Computed values

Within r2SCAN, double perovskite Ca2InNbO6 is found to have a Ca RMS displacement per axis at 0 K of 0.049 Å, an In RMS displacement per axis at 0 K of 0.032 Å, a Nb RMS displacement per axis at 0 K of 0.031 Å and an O RMS displacement per axis at 0 K of 0.058 Å. Within r²SCAN+U and HSE06, CrTa2O5N [Pmn21, #31] (remark: signs depend on the cell's orientation) is found to have an e15 component of the piezoelectric stress tensor of -1.55 C/m², an e24 component of the piezoelectric stress tensor of -1.13 C/m², an e31 component of the piezoelectric stress tensor of -0.70 C/m², an e32 component of the piezoelectric stress tensor of -0.44 C/m² and an e33 component of the piezoelectric stress tensor of -0.61 C/m². Mobile electrons in B2S2O9 [C2, #5] was studied in r²SCAN+SOC, where its Seebeck coefficient S at T = 900 K and doping concentration 1e+18 cm⁻³ equals -582 μV K⁻¹, its Seebeck coefficient S at T = 900 K and doping concentration 1e+19 cm⁻³ equals -385 μV K⁻¹, its Seebeck coefficient S at T = 900 K and doping concentration 1e+20 cm⁻³ equals -196 μV K⁻¹ and its Seebeck coefficient S at T = 900 K and doping concentration 1e+21 cm⁻³ equals -52 μV K⁻¹. Within r2SCAN, Sm3FeAlS7 [P63, #173] (at 300 K) is found to have a median free path ℓ of the phonons that carry heat of 9.7 nm, a median speed of heat-carrying phonons of 2.3 km/s and a median τ of heat-carrying phonons of 3.3 ps. Within r2SCAN, CuAlTeSe [Cc, #9] is found to have an electron Fröhlich coupling constant of 0.174, an electron polaron binding energy of 6.6 meV, an electron polaron effective mass of 0.15 m0, an α_h of 0.326, a hole-polaron binding energy E_b of 12 meV and an average longitudinal optical (LO) phonon energy of 38 meV. VCl3 [P-1, #2] (at 300 K) was studied in r²SCAN+U+rVV10, where its cubic anharmonic force as a percentage of the harmonic force at classical thermal displacements equals 19, its percentage contribution of four-phonon processes to the scattering of heat-carrying phonons equals 9 and its tunnelling contribution as a percentage of thermal conductivity equals 4. pyrite-type MnTe2 was studied in r²SCAN+rVV10, where its rate of change of the top mode's frequency with pressure equals -0.1 cm-1/GPa, its Grueneisen coefficient of the highest-lying vibrational mode equals -0.04, its minimum mode Grüneisen parameter γ_min (ω ≥ 50 cm-1) equals -0.5 and its modulus of volume elasticity equals 44 GPa. Experimentally, it has a bulk modulus of 34.6 GPa (high-pressure neutron powder diffraction). SrAlSi [P-6m2, #187] was studied in r2SCAN, where its resistivity at 300 K with current parallel to a equals 40 μΩ cm and its c-axis resistivity at 300 K equals 110 μΩ cm. Within r2SCAN, MgAgZn4 [F-43m, #216] is found to have a temperature coefficient of resistivity at 300 K of 0.35 % per K, a 77 K resistivity of 2.0 μΩ cm, an electrical resistivity ρ at 300 K of a 8 nm wire oriented along the most favourable of the three axes of 26 μΩ cm, a 300 K current-weighted mean free path of conduction electrons of 13 nm, a Drude momentum relaxation time at 300 K of 11 fs and an electronic part of the thermal conductivity at 300 K derived from the electrical resistivity via the W–F law of 66 W/m-K. Free holes in ordered In0.5Al0.5S [C2/c, #15] was studied in r²SCAN+SOC (remark: The undoped crystal's own electrons and holes change the coefficient by 10 μV/K or more up to 10¹⁸ per cm³ at 600 K and up to 10¹⁹ at 900 K, and the second set's often at heavier doping and lower temperature too. Those values hang on the gap, and on giving electrons and holes the same relaxation time. r2SCAN usually makes a gap too narrow. HSE06 gives these bands a gap of 0.92 eV), where its Seebeck coefficient S at T = 300 K and doping concentration 1e+18 cm⁻³ equals 588 μV K⁻¹, its Seebeck coefficient S at T = 300 K and doping concentration 1e+19 cm⁻³ equals 391 μV K⁻¹, its Seebeck coefficient S at T = 300 K and doping concentration 1e+20 cm⁻³ equals 199 μV K⁻¹ and its Seebeck coefficient S at T = 300 K and doping concentration 1e+21 cm⁻³ equals 54 μV K⁻¹. Mobile electrons in AgGeSiP3 [Cm, #8] was studied in r²SCAN+SOC (remark: The undoped crystal's own electrons and holes change the coefficient by 10 μV/K or more up to 10²⁰ per cm³ at 300 K, up to 10²⁰ at 600 K and up to 10²⁰ at 900 K, and the second set's often at heavier doping and lower temperature too. Those values hang on the overlap, and on giving electrons and holes the same relaxation time. r2SCAN can close a real gap. HSE06 gives these bands a gap of 0.31 eV), where its Seebeck coefficient S at T = 900 K and doping concentration 1e+18 cm⁻³ equals -61 μV K⁻¹, its Seebeck coefficient S at T = 900 K and doping concentration 1e+19 cm⁻³ equals -66 μV K⁻¹, its Seebeck coefficient S at T = 900 K and doping concentration 1e+20 cm⁻³ equals -106 μV K⁻¹ and its Seebeck coefficient S at T = 900 K and doping concentration 1e+21 cm⁻³ equals -119 μV K⁻¹. Sn3Te4 [R-3m] was studied in r²SCAN+rVV10, where its rate of change of the top mode's frequency with pressure equals 2.7 cm-1/GPa, its Grueneisen coefficient of the highest-lying vibrational mode equals 0.50, its minimum mode Grüneisen parameter γ_min (ω ≥ 50 cm-1) equals 0.4 and its modulus of volume elasticity equals 33 GPa.